crystal; space group; functional; volume [Å3/atom]; measured
marcasite-type ruthenium diantimonide; Pnnm; OFR2; 21.2; volume 21.05 Å³/atom (diffraction)